Computed values

- rock-salt HgTe (Fm-3m): DFT (r2SCAN) cell volume per atom 28.3 Å3/atom [experiment: HgTe (F-43m): volume = 33.85 Å³/atom (diffraction)]
- trigonal SSe6TeZr4 (P3m1, trigonal): PBE+D3(BJ) cell volume per atom 24.5 Å3/atom
- Cs2SiS4 (C2/m): PET-MAD-S 1.6 (machine-learned potential) cell volume per atom 32.2 Å3/atom
- quartz-type germanium dioxide, under 1.5 GPa: AM05 cell volume per atom 13.5 Å3/atom [experiment: GeO2 (P3221) at ambient pressure: volume = 13.53 Å³/atom (diffraction)]
- hexagonal MoS2Se2W (P-6m2, hexagonal), [1-100] axis strained uniaxially by +0.75%: GFN1-xTB (tight binding) cell volume per atom 18.3 Å3/atom
- orthorhombic MgO2Zn (Pmn21, orthorhombic), [010] axis strained uniaxially by -2%: DFT-PBE cell volume per atom 12.2 Å3/atom
- tetragonal Cd2SSe (P4/mmm, tetragonal), under 2 GPa: DFT (LDA) cell volume per atom 20.0 Å3/atom
- monoclinic hafnium titanate (HfTiO4) (Pc, monoclinic): DFT-PBEsol cell volume per atom 11.4 Å3/atom
- cubic FeMnPd6 (Fm-3m, cubic): DFT (r2SCAN) cell volume per atom 14.6 Å3/atom
- LaScAl2O6 (Imm2), +1% uniaxial strain along [001]: PET-OMat-S (machine-learned potential) cell volume per atom 10.6 Å3/atom
- tetragonal AgBrClLi (P4/mmm, tetragonal), under biaxial strain of -2.4% in the (100) plane: DFT-PBEsol cell volume per atom 20.0 Å3/atom
- fcc silver, [001] axis strained uniaxially by +1%: EAM (force field) cell volume per atom 17.1 Å3/atom [experiment: unstrained Ag (Fm-3m): volume = 17.06 Å³/atom (diffraction)]
- Au2In3Sb (R3m): DFT-PBEsol cell volume per atom 23.9 Å3/atom
- HfNBr (Pmmn), at 8 GPa: PBE+D3(BJ) cell volume per atom 18.2 Å3/atom [experiment: HfNBr (Pmmn) at ambient pressure: volume = 21.12 Å³/atom (diffraction)]
- AlB2-type HfB2 (P6/mmm), -0.8% uniaxial strain along [0001]: MACE-MPA-0 (machine-learned potential) cell volume per atom 9.9 Å3/atom [experiment: unstrained HfB2 (P6/mmm): volume = 9.90 Å³/atom (diffraction)]
- tetragonal MoO12W3 (I4mm, tetragonal): DFT-PBEsol cell volume per atom 13.9 Å3/atom